Calculated properties

Pt4Au3 [R3m]
functional: PBE
remark: doubtful: it includes the strain energy of another functional's geometry
formation enthalpy: 0.07 eV/atom

Li-Au compound LiAu$_{3}$ [I4/mmm, #139]
functional: PBEsol
density of states within about 0.2 eV of the Fermi energy: 0.239 states/eV per atom
average Fermi velocity: 10.64 10⁵ m/s

CdCaF$_{4}$ (cadmium calcium fluoride) [Cmmm, #65]
functional: GW (G0W0@PBE)
calculated direct gap E$_{g}$,dir: 7.820 eV

L10 NiFe [P4/mmm]
functional: r2SCAN
density of states within about 0.2 eV of the Fermi energy: 0.620 states/eV per atom
average Fermi velocity: 4.945 10⁵ m/s
spin polarization near the Fermi level: -52.24 %
maximum local spin moment: 2.937 μB
expt.: NiFe (alloy, Fm-3m): ordered moment = 2.6 μB (for Fe, neutron diffuse scattering)

MgCo$_{4}$O$_{5}$ (magnesium cobalt oxide) [I-4, #82]
functional: MACE-MPA-0 (machine-learned potential)
elastic modulus C$_{44}$: 82.48 GPa

Cd$_{2}$Zn$_{2}$Se$_{2}$TeS [P3m1, #156], constrained to the Hg$_{2}$Zn$_{2}$Se$_{2}$TeS lattice
functional: PET-MAD-S 1.6 (machine-learned potential)
remark: without LO-TO splitting
highest optical phonon frequency at Γ: 301 cm-1

AlInN$_{2}$ (aluminum indium nitride) [P3m1, #156]
functional: PBE
calculated direct gap E$_{g}$,dir: 0.875 eV
expt.: Al0.5In0.5N (alloy, wurtzite, P63mc): optical gap = 2.56 eV (film, sputtered on sapphire, degenerate n-type 10^20-10^21 cm-3, Burstein-Moss shifted)

Sn$_{3}$Si$_{2}$GeO$_{12}$ [P2, #3], at 2.5 GPa
functional: PBEsol
m$_{e}$*: 0.39 m_e

Rb$_{3}$Na$_{2}$Br$_{5}$ (rubidium sodium bromide) [I4/mmm, #139], at 6 GPa
functional: PBEsol
calculated band gap E$_{g}$: 4.20 eV

Pb$_{2}$TiRuO$_{6}$ (lead titanium ruthenium oxide) [Pmm2, #25]
functional: HSE06
calculated band gap E$_{g}$: 0.00 eV

GaAl$_{5}$N$_{3}$As$_{3}$ [P3m1, #156], constrained to the GaAl$_{5}$N$_{3}$P$_{3}$ lattice
functional: PBEsol
nearest-neighbor distance averaged over all atoms: 2.034 Å
average As-site bond length (4 nearest neighbors): 2.317 Å

MgZnO$_{2}$ (magnesium zinc oxide) [R-3m, #166]
functional: PBE
polycrystalline shear modulus in the Voigt-Reuss-Hill approximation: 101.7 GPa
Young's modulus E in the Hill approximation: 255.4 GPa
energy per atom referenced to the R3m structure: -47.69 meV atom⁻¹